First-principles data

compound; symmetry; case; theory; remark; result; observed
Cu₂RbS₄V; Ama2; P_S (next to 2 Cu and 1 V), substituted fraction x = 1/16; r2SCAN; -; net magnetic moment of the simulation cell (spin only) 1 μB; -
AsBaIn; Pnma; -; r2SCAN; -; electronic DOS in a window of about ±0.4 eV centered on the Fermi energy 0.191 states/eV per atom; -
Hf₅N₅Sc; P1̄; P_N (site 2 of 3), substituted fraction x = 1/15; HSE12s; -; electronic DOS in a window of about ±0.4 eV centered on the Fermi energy 0.273 states/eV per atom; -
BiRhSr; P2₁/m; (010) facet, 6.8 Å thick film; optB88-vdW; -; electronic DOS in a window of about ±0.2 eV centered on the Fermi energy 0.919 states/eV per atom; -
BeCdTe₃Zn; P3m1; -; PET-MAD-S 1.6 (machine-learned potential); -; wavenumber of the lowest-lying optical phonon at the Brillouin zone centre (negative if imaginary) 34.26 cm-1; -
scheelite-type LuO₄V; I4₁/a; Cu_V, substituted fraction x = 1/4; r2SCAN-L; -; "net magnetic moment of the simulation cell (spin only) 2 μB; largest on-site spin moment 0.511 μB"; -
BaPt₃; R3̄m; (112̄0) facet, 6.8 Å thick film; PBEsol; -; electronic DOS in a window of about ±0.2 eV centered on the Fermi energy 0.801 states/eV per atom; -
O₄TaTb; C2/c; -; HSE06; -; calculated band gap Eg 4.57 eV; band gap 4.0 eV (optical transmittance)
ZrSnS3Se; Pmn21; In substituting for Sn, 1 in 4; HSE06+D3(BJ); -; "calculated max. energy gap near EF 0.468 eV; calculated highest occupied to lowest unoccupied eigenvalue gap 0.000 eV"; -
K₂PbSeTe; P2₁/m; (010) facet, 11.3 Å thick film; TASK; -; IP 4.00 eV; -
CuRhSnTi; F4̄3m; (110) facet, 4.4 Å thick film; PBEsol; -; surface formation energy 1.55 J/m^2; -
FeCoGaSi; F-43m; (110) surface, 5.9 Å film; HSE06; doubtful: the cells may be in different spin or electronic states, so their differences needn't come from the stated change; electronic DOS in a window of about ±0.2 eV centered on the Fermi energy 0.419 states/eV per atom; -